{"formula": "Bi2 O8 Ti1 W1", "sg": "C2", "xc": "DFT-PBE", "lattice parameter a [Å]": 7.118, "cell parameter along the b axis [Å]": 11.45, "unit-cell parameter c [Å]": 5.048}
{"formula": "Al4 Cu1 Zn1", "sg": "I422", "xc": "DFT-PBEsol", "N(E) within ~0.4 eV of EF [states/eV per atom]": 0.275}
{"formula": "Fe2 Ni9 Pt1", "sg": "P-3m1", "xc": "DFT (r2SCAN)", "N(E) within ~0.4 eV of EF [states/eV per atom]": 0.822, "near-EF spin polarization [%]": -60.86, "maximum local spin moment [Bohr magnetons]": 3.214}
{"formula": "ordered Sc0.75Al0.25N", "sg": "R-3m", "case": "(11-20) surface plane, 6.2 Å thick", "xc": "DFT-PBE", "electron affinity [eV]": 2.55}
{"formula": "TaNbO5", "sg": "Pm", "case": "P substituting for O (site 5 of 5), 1 in 20", "xc": "DFT-PBE", "substitution energy E_sub [eV]": 5.74}
{"formula": "GaP (gallium monophosphide)", "sg": "R-3m", "case": "germanium substituting for gallium (GeGa), substitution level 1/26", "xc": "MACE-MPA-0+D3(BJ) (machine-learned potential)", "substitution energy E_sub [eV]": 0.55}
{"formula": "Hf4Al2CN", "sg": "P-3m1", "xc": "DFT-PBE", "N(E) within ~0.4 eV of EF [states/eV per atom]": 0.339}
{"formula": "orthorhombic iron diselenide", "case": "(100) surface plane, 16.5 Å thick", "xc": "SCAN", "remark": "doubtful: it includes the strain energy of another functional's geometry", "surface energy [J m⁻²]": 1.79}
{"formula": "LaYAl2O6", "sg": "P4/mmm", "xc": "PBE0+D3(BJ)", "remark": "doubtful: it includes the strain energy of another functional's geometry", "mixing energy relative to LaAlO3 and YAlO3 in the Pm-3m structure [meV per atom]": 4.955}
{"formula": "B4 Pb1 Si1 V10", "sg": "I422", "xc": "DFT (LDA)", "remark": "doubtful: it includes the strain energy of another functional's geometry", "enthalpy of formation [eV per atom]": -0.47}
{"formula": "Cr1 Li4 Mo1 O8", "sg": "Amm2", "case": "magnesium substituting for lithium (MgLi) (site 1 of 3), substitution level 1/8", "xc": "vdW-DF", "calculated max. energy gap near EF [eV]": 2.599, "calculated energy of the lowest unoccupied state relative to the highest occupied state [eV]": 0.000}
{"formula": "Br1 Cs1 I5 Rb1 Si1", "sg": "Imm2", "xc": "DFT-PBEsol", "enthalpy of formation [eV per atom]": -1.09}
{"formula": "Pt2Bi3Sb", "sg": "R-3", "case": "(0001) surface, 7.9 Å film", "xc": "DFT (r2SCAN)", "remark": "doubtful: it includes the strain energy of another functional's geometry", "surface energy [J m⁻²]": 0.63}
{"formula": "Sb2 Sr1 Zn2", "sg": "P-3m1", "case": "gold substituting for zinc (AuZn), substitution level 1/12", "xc": "DFT-PBE", "lattice parameter a [Å]": 4.560, "unit-cell parameter c [Å]": 7.803, "doped-site bond distance d_avg, averaged over the 4 nearest neighbours [Å]": 2.883, "ΔV/V (per-atom volumes) [%]": 0.477}
{"formula": "D022-TiGa3", "sg": "I4/mmm", "case": "neutral H interstitial, 36-atom cell", "xc": "DFT-PBEsol", "maximum change in position of a host atom [Å]": 0.103}
{"formula": "wurtzite indium monoarsenide", "sg": "P6_3mc", "case": "(10-10) surface plane, 11.3 Å thick", "xc": "DFT (LDA)", "ionization potential [eV]": 5.10, "expt.": "InAs (F-43m): ionisation energy 5.3 eV (photoemission threshold)"}
{"formula": "C2 Ta1 V1", "sg": "P4/mmm", "xc": "DFT-PBE", "N(E) within ~0.4 eV of EF [states/eV per atom]": 0.513, "GH [GPa]": 207.8, "Young's modulus (Voigt–Reuss–Hill average) [GPa]": 509.0, "c11 [GPa]": 574.8, "c12 [GPa]": 214.9, "c13 [GPa]": 131.2}
{"formula": "Ta2CSe", "sg": "P-6m2", "xc": "DFT-PBE", "c13 [GPa]": 123.3, "c33 [GPa]": 472.5, "c44 [GPa]": 158.5, "VRH Poisson's ratio": 0.235, "longitudinal wave velocity of the polycrystalline aggregate [km/s]": 5.584, "transverse wave speed cT in a polycrystalline solid [km/s]": 3.286}
{"formula": "As2 B4 Bi1 Sb1", "sg": "P-42m", "xc": "DFT-PBE", "mixing energy relative to B2AsSb and B2AsBi in the P-4m2 structure [meV per atom]": 3.662}
{"formula": "N2 V1 W1", "sg": "Imm2", "xc": "DFT (r2SCAN)", "lattice parameter a [Å]": 2.813, "cell parameter along the b axis [Å]": 5.489, "unit-cell parameter c [Å]": 4.853}
{"formula": "GaSb (gallium(III) antimonide)", "sg": "R3m", "case": "silicon substituting for gallium (SiGa), doped at 1 in 16, biaxially strained by -1.5% in the (111) plane", "xc": "DFT (LDA)", "calculated energy of the lowest unoccupied state relative to the highest occupied state [eV]": 0.000}
{"formula": "AuPb4", "sg": "Ccce", "xc": "EAM (force field)", "atomic volume [Å³/atom]": 29.8}
{"formula": "Ag (metallic silver)", "case": "slab model of the (001) surface, around 10 angstroms thick, outermost silver swapped out for titanium", "xc": "DFT-PBEsol", "total magnetic moment per atom [Bohr magnetons per atom]": 0.45}
{"formula": "sphalerite zinc telluride", "case": "(110) surface plane, 8.7 Å thick", "xc": "DFT-PBEsol", "electron affinity [eV]": 3.57, "expt.": "ZnTe (F-43m): electron affinity 3.5 eV (300 K)"}
{"formula": "Be2 Si2 Ta1 Y1", "sg": "P-3m1", "xc": "PET-OMat-S (machine-learned potential)", "atomic volume [Å³/atom]": 14.9}
{"formula": "C4 Ta3 Zr1", "sg": "P2_1/m", "case": "(010) surface plane, 6.4 Å thick", "xc": "DFT (r2SCAN)", "workfunction [eV]": 3.88}
{"formula": "ZnLa2TiO6", "sg": "R-3", "case": "neutral Zn-on-La antisite, 30-atom cell", "xc": "DFT (LDA)", "calculated max. energy gap near EF [eV]": 2.780, "calculated energy of the lowest unoccupied state relative to the highest occupied state [eV]": 0.000, "expt.": "undoped ZnLa2TiO6 (P21/c): band gap 3.9 eV (powder, diffuse reflectance)"}
{"formula": "MnP-type nickel monosilicide", "sg": "Pnma", "xc": "DFT-PBE", "remark": "doubtful: it includes the strain energy of another functional's geometry", "enthalpy of formation [eV per atom]": -0.48, "expt.": "formation enthalpy -86.3 kJ/mol"}
{"formula": "ordered AlP0.2As0.8", "sg": "Imm2", "case": "(100) surface plane, 6.0 Å thick", "xc": "DFT-PBE", "surface energy [J m⁻²]": 0.79}
{"formula": "Ca1 H6 Os1 Sr1", "sg": "F-43m", "case": "(110) surface plane, 5.2 Å thick", "xc": "PW91", "electron affinity [eV]": 1.88}
{"formula": "ordered Hf0.5Zr0.5N", "sg": "P4/mmm", "xc": "DFT (r2SCAN)", "crystal density [g/cm³]": 10.50, "nearest-neighbor distance averaged over all atoms [Å]": 2.275, "average distance d_avg from Zr to the 6 nearest atoms [Å]": 2.275, "average distance d_avg from Hf to the 6 nearest atoms [Å]": 2.275}
{"formula": "rhombohedral antimony(III) selenide", "case": "atomically thin sheet, 1L", "xc": "DFT (LDA)", "ionization potential [eV]": 5.45, "expt.": "Sb2Se3 (orthorhombic, Pbnm setting, Pnma): ionisation energy 5.13 eV ((100) face, XPS valence band edge and secondary electron cut-off)"}